First-principles data

In experiments on BN (hexagonal (layered), P63/mmc), the smallest direct gap is 6.42 eV (film, 300 K, photocurrent excitation spectroscopy). With r²SCANh, we obtain for h-BN in P63/mmc (+2.4% biaxial strain in the (0001) plane) a computed smallest direct gap of 4.690 eV. Calculations on Y3Si6N11 in P4bm, No. 100 with PBE+rVV10L yield a computed smallest direct gap of 3.076 eV. Calculations on ScGaO3 in Cm (-1.6% biaxial strain in the (010) plane) with DFT (r2SCAN) yield a computed smallest direct gap of 3.646 eV. Calculations on MgPbF4 in Pmn21 with rev-vdW-DF2 yield a computed smallest direct gap of 4.690 eV. Calculations on ordered W0.75Mo0.25O3 in I4mm, No. 107 (+0.8% axial strain in the [001] direction) with DFT-PBEsol yield a computed smallest direct gap of 0.343 eV. Calculations on ZrSSe in P-3m1, No. 164 with DFT-PBE (remark: doubtful: the gap is so narrow that the bands may be crossed or inverted) yield a computed smallest direct gap of 0.654 eV. As measured, MgGeO3 (Pbca) at ambient pressure has an optical gap of 5.68 eV (polycrystal, 295 K, diffuse reflectance). With HSE06@PBE, we obtain for MgGeO3 in R32 (at 8 GPa) a computed smallest direct gap of 4.904 eV. Calculations on ordered CsCl0.5Br0.5 in P4/mmm, No. 123 with GW (G₀W₀@LDA) yield a computed smallest direct gap of 7.002 eV. Calculations on a 2D slab of TiZrSeS3O2 with DFT (r2SCAN) yield a computed smallest direct gap of 0.962 eV. In experiments on Cu2O (Pn-3m), the band gap is 2.17 eV. With r²SCANh, we obtain for cuprite dicopper oxide a computed smallest direct gap of 1.683 eV. With B3LYP, we obtain for HfSi7C8 in P3m1, No. 156 (lattice parameters set to GeSi7C8 values) a computed smallest direct gap of 2.724 eV. Calculations on AlInO3 in Cm, No. 8 (under biaxial strain of +1.6% in the (010) plane, other dimensions fixed) with DFT-PBEsol yield a computed smallest direct gap of 1.924 eV. Calculations on Ca5OTe4 in I4/mmm, No. 139 with DFT-PBEsol yield a computed smallest direct gap of 1.045 eV. With DFT (LDA), we obtain for Bi3Te2Se in P3m1 (-1% biaxial strain in the (0001) plane) (remark: doubtful: the gap is so narrow that the bands may be crossed or inverted) a computed smallest direct gap of 0.065 eV. Calculations on LiBGeO4 in I-4 (+4.5% shear strain between [110] and [001]) with DFT-PBE yield a computed smallest direct gap of 4.807 eV. In experiments on GaAs (F-43m), the band gap is 1.42 eV (296 K, photoluminescence peak). Calculations on 2H-gallium(III) arsenide with optB86b-vdW yield a computed smallest direct gap of 0.227 eV. With HSE06@PBE, we obtain for NbLiS3 in R3c, No. 161 a computed smallest direct gap of 1.888 eV. Calculations on TlSe-type In0.5Ga0.5Se (biaxially strained by +0.75% in the (110) plane) with hybrid DFT (HSE06) yield a computed smallest direct gap of 0.352 eV. With HSEsol, we obtain for zinc dichloride in P-3m1, No. 164 a computed smallest direct gap of 5.691 eV. With r²SCAN0, we obtain for HfGeSi2O8 in I-4m2, No. 119 (lattice parameters set to HfSnSi2O8 values) a computed smallest direct gap of 3.388 eV. Calculations on antifluorite dipotassium telluride with DFT (LDA) yield a computed smallest direct gap of 1.989 eV. With HSE06@PBE, we obtain for MoWS3Se in P3m1, No. 156 (biaxially strained by -0.8% in the (0001) plane) a computed smallest direct gap of 1.513 eV. In experiments on unstrained Bi2Te3 (R-3m), the smallest direct gap is 0.18 eV. Calculations on bismuth(III) telluride in R-3m, No. 166 (under biaxial strain of +1.5% in the (0001) plane, other dimensions fixed) with HSE06@PBE yield a computed smallest direct gap of 0.492 eV. When Ta2O5 (Amm2) is measured, the band gap is 4.0 eV (powder, diffuse reflectance). Calculations on tantalum(V) oxide in I4/mmm, No. 139 with HSE06@PBE yield a computed smallest direct gap of 3.440 eV. Calculations on InGe2SbTe5 in P3m1 with DFT-PBE (remark: doubtful: the gap is so narrow that the bands may be crossed or inverted) yield a computed smallest direct gap of 0.595 eV. As measured, KI (Fm-3m) has a band gap of 6.3 eV. With MS2, we obtain for CsCl-type potassium iodide a computed smallest direct gap of 4.423 eV. With GW (G₀W₀@PBE), we obtain for H2Sb2HfO6 in P-3m1, No. 164 a computed smallest direct gap of 4.841 eV. Calculations on ordered Mg0.5Zn0.5Te in P3m1, No. 156 (biaxially strained by +1.6% in the (0001) plane) with DFT-PBE yield a computed smallest direct gap of 1.234 eV. Calculations on Ta2LiNaO6 in Fm-3m, No. 225 (pressure: 2.5 GPa) with HSE06@PBE yield a computed smallest direct gap of 4.155 eV. With DFT (r2SCAN), we obtain for ZnInGaTe4 in C2 (-3% biaxial strain in the (001) plane) a computed smallest direct gap of 1.141 eV. With HSE06@PBE, we obtain for Ge2SiN4 in P2_1/m, No. 11 a computed smallest direct gap of 4.309 eV. Calculations on HfCaO2S in P4/mmm, No. 123 (pressure: 9 GPa) with WC yield a computed smallest direct gap of 2.581 eV.